Calculated properties

When MgCd3Zn2Se6 (Cm, #8) ((001) biaxial strain, ε = -1%) is calculated with HSE06, the calculated band gap Eg is 1.97 eV. We ran r2SCAN+D3(BJ) on C12H12CrO6 (R3) and found that its calculated band gap Eg is 3.54 eV. We ran LDA+SOC on AlSb (aluminum antimonide) (R-3m, #166) and found that its calculated band gap Eg is 0.00 eV. Experiment gives AlSb (phase not stated) a band gap of 1.6 eV (indirect, conduction minimum near X). When La2Te2S (R-3m, #166) (biaxially strained by +3% in the (0001) plane, cell otherwise fixed) is calculated with HSE06+D3, the calculated band gap Eg is 1.96 eV. When NiAuSn6 (R-3, #148) is calculated with HSE06, the calculated band gap Eg is 0.00 eV. We ran HSE06 on HfNb2Cu (P4/mmm, #123) (lattice fixed to that of HfZr2Cu) and found that its calculated band gap Eg is 0.00 eV. When In2MnZnF6 (Fm-3m, #225) (under uniaxial strain of -2% in the [110] direction) is calculated with HSE06, the calculated band gap Eg is 3.64 eV. When PdCd (Pm-3m) is calculated with PBEsol, the calculated band gap Eg is 0.00 eV. When FeRuGa (Cm) is calculated with r²SCAN (remark: not the ground state), the calculated band gap Eg is 0.00 eV. When Ta4Pt5 (I4/mmm) (on the lattice of Ta4Co5) is calculated with PBEsol, the calculated band gap Eg is 0.00 eV. We ran LDA on LaYLiAl (P4mm, #99) and found that its calculated band gap Eg is 0.00 eV. When Ba2Pt3CuSn4 (P-4m2, #115) is calculated with HISS+SOC, the calculated band gap Eg is 0.00 eV. We ran r2SCAN+D3(BJ) on CuS2C2O6H6 (P-1, #2) and found that its calculated band gap Eg is 1.28 eV. We ran CAM-B3LYP on MgV2O2F8 (C2/m, #12) (biaxially strained by +2% in the (001) plane, cell otherwise fixed) and found that its calculated band gap Eg is 8.85 eV. We ran r2SCAN+D4 on C8H10N14O4 (P-1, #2) ((001) biaxial strain, ε = +2%) and found that its calculated band gap Eg is 2.25 eV. When Si4H8N2S2 (C2/c) is calculated with HSE06, the calculated band gap Eg is 4.26 eV. We ran HISS on TiTa2NbS8 (P2/m, #10) (shear strain of +5.4% between the [100] and [001] directions) and found that its calculated band gap Eg is 0.00 eV. We ran PBEsol on Eu2CN2O2 (P-3m1) and found that its calculated band gap Eg is 0.00 eV. We ran HSE06 on CuAgAl2Te4 (C2, #5) and found that its calculated band gap Eg is 2.07 eV. When Ca3In2O6 (I4/mmm, #139) is calculated with DD-r2SCANH, the calculated band gap Eg is 3.48 eV. We ran SCAN on PbHgSe2 (R-3m, #166) and found that its calculated band gap Eg is 0.00 eV. We ran HSE06+D3 on C2H6Cl5TaTe (Cmc21, #36) and found that its calculated band gap Eg is 2.81 eV. We ran r²SCAN on AgCu2BiF8 (I-4) and found that its calculated band gap Eg is 0.00 eV. We ran LAK on BaSrAu2O8 (P1, #1) and found that its calculated band gap Eg is 0.82 eV. We ran PBEsol+DMFT on Sc4Co2Cu (R-3m, #166) and found that its calculated band gap Eg is 0.00 eV. We ran HSEsol on NiPd5Si3 (I-4m2, #119) (under uniaxial strain of -1% in the [100] direction) and found that its calculated band gap Eg is 0.00 eV. We ran HSE06+D3 on C4H11NO2S (Pmn21, #31) (shear strain of +1.12% between the [100] and [001] directions) and found that its calculated band gap Eg is 7.79 eV. We ran BEEF-vdW on Mn4FeRu3Ni4Al4 (P-43m, #215) and found that its calculated band gap Eg is 0.00 eV. We ran HSE06+D3(BJ) on TaNb2MoS8 (Pmm2, #25) (under uniaxial strain of -0.5% in the [100] direction) and found that its calculated band gap Eg is 0.00 eV. We ran rev-vdW-DF2 on Ta5WMn4 (P4/mmm) (at 3 GPa) and found that its calculated band gap Eg is 0.00 eV. We ran r²SCAN on ScAl4N5 (Immm, #71) ((001) biaxial strain, ε = -3.6%) and found that its calculated band gap Eg is 1.77 eV. Experimentally, Sc0.20Al0.80N (wurtzite, P63mc) has a band gap of 5.4 eV (film, optical absorption). We ran HSE06 on Y4Ru4Ga (C2/m) (on the lattice of Y4Co4Ga) (remark: doubtful: it relaxed to a cell whose proportions differ from the given one's by over 8%) and found that its calculated band gap Eg is 0.00 eV.